Simulation summary

| crystal | symmetry | system | method | result | expt. |
|---|---|---|---|---|---|
| Cd₅MgSe₃Te₃ | Pm | - | SevenNet-0 (machine-learned potential) | formation enthalpy -0.64 eV atom⁻¹ | - |
| CuLaGe | P-6m2 | - | PBEsol+SOC | lowest Γ-point phonon frequency excluding acoustic modes (imaginary reported as negative) 101.2 cm-1 | - |
| B8 magnesium telluride | - | +1.5% isotropic strain within the (0001) plane | r2SCAN | hole effective mass mh* harmonically averaged over directions 0.330 m_e; E_strain 3.924 meV atom⁻¹; average in-plane normal stress (+ tensile, − compressive) 1.567 GPa | - |
| NaLiZnS2 | Cm | on the lattice of NaLiMnS2 | LDA | calculated electronic band gap 1.62 eV | unstrained NaLiZnS2 (alloy, P-3m1): band gap = 3.41 eV (UV-Vis transmission) |